Formula	Space group	System	observed	Theory	Remark	Computed bandgap [eV]
Ir (001) surface	-	film thickness 3.8 Å	bulk Ir (fcc, Fm-3m): band gap 0 eV (a metal, no gap)	GGA-PBEsol	-	0.00
BiSb3Se3Te3	Cm	-	-	PBE+D3(BJ)	-	0.00
InGaN₂ (010) surface	#26	film thickness 11.8 Å	In0.5Ga0.5N (alloy, wurtzite, P63mc): band gap 1.75 eV (film, 295 K, optical absorption)	HSE06@PBE	-	1.29
chalcopyrite ZnSiAs₂	-	-	band gap 1.7 eV (chalcopyrite, 300 K, direct)	GGA-PBE	-	0.88
WGeSi (100) surface	#107	film thickness 8.1 Å	-	optB86b-vdW	-	0.00
PbSnO₂	#129	-	-	PBE+D3	-	0.52
galena (PbS)	Fm-3m	(001) surface, 18.0 Å film	bulk PbS (Fm-3m): band gap 0.42 eV (300 K)	GGA-PBEsol	-	0.91
MnFeNi2	I-4m2	(100) surface, 5.2 Å film	-	LDA	not the ground state; doubtful	0.00
PdNiGeSi (110) surface	#25	film thickness 7.0 Å	-	r²SCAN	-	0.00
HfZrO₄ (110) surface	#88	film thickness 7.1 Å	-	HSE06@PBE	-	5.58
Ga₃Al₃AsP₅	#8	-	-	HSE	-	2.24
Ga₂AlP₃	#44	-	-	HSE06@PBE	-	2.27